Simulation summary

crystal, space group, case, method, remark, result, expt.
CdBeSe2, #8, "-2.25% (010) biaxial strain, out-of-plane dimension fixed", PBE0, -, computed minimum vertical band gap 3.409 eV, -
tin(II) iodide, #12, -, rVV10, -, volume per atom 39.3 Å3/atom, -
MgLuNO, P4/mmm, -, r²SCAN, -, volume per atom 11.9 Å3/atom, -
NaAlS2, P-3m1, -, GGA-PBEsol, -, elastic stiffness coefficient c33 117.3 GPa; elastic stiffness coefficient c44 28.84 GPa; ν (Hill average) 0.242; longitudinal acoustic velocity (polycrystalline average) 6.606 km s⁻¹; transverse sound velocity vt of the polycrystalline aggregate 3.856 km s⁻¹; elastic Debye temperature θD 487.3 K, -
MnPdNi2, C2/m, -, GGA-PBEsol, -, magnetization M 1.20 μB per atom, -
Mo3NbHf2, #166, -, OFR2, -, density of states within about 0.2 eV of the Fermi energy 0.581 states/eV per atom, -
Zn3CdGeO6, #160, -, SevenNet-0+D3(BJ) (machine-learned potential), -, volume per atom 12.1 Å3/atom, -
MoIr7, Fm-3m, -, HSE, -, B0 390 GPa, -
L12 Ni3Mn, #221, "+2% strain along [110], no Poisson relaxation", MVS, -, magnetization M 1.41 μB per atom, unstrained Ni0.75Mn0.25 (Pm-3m): saturation moment per atom = 1.02 μB (atomically ordered)
sodium magnesium phosphate, #82, 20 GPa, PET-OMat-S (machine-learned potential), -, volume per atom 11.3 Å3/atom, NaMgPO4 (P212121) at ambient pressure: volume = 10.93 Å³/atom (diffraction)
Ga5N4P, #44, -, optB88-vdW, -, computed bandgap energy 0.00 eV, -
CuAcOTe, #129, +2% isotropic strain within the (001) plane, GGA-PBEsol, -, computed minimum vertical band gap 0.896 eV, -
TaW4, I4/mmm, -, EAM (force field), -, frequency of the lowest Γ-point optical mode (negative values denote imaginary frequencies) 103.5 1/cm, -
Mg2Y6Ga3Si, I4mm, -0.8% biaxial strain in the (001) plane, GGA-PBEsol, -, density of states within about 0.4 eV of the Fermi energy 0.664 states/eV per atom; energy difference ΔE with respect to the unstrained lattice 0.553 meV per atom; mean in-plane stress σ∥ (positive = tensile) -0.477 GPa, -
In2TlCsBr4, #10, cell parameters taken from CsTlIn2I4, r²SCAN, without LO-TO splitting, highest Γ-point phonon frequency 78 1/cm, -
SrBa, #194, -, GGA-PBEsol, doubtful, ⟨vF⟩ 2.286 10⁵ m/s, -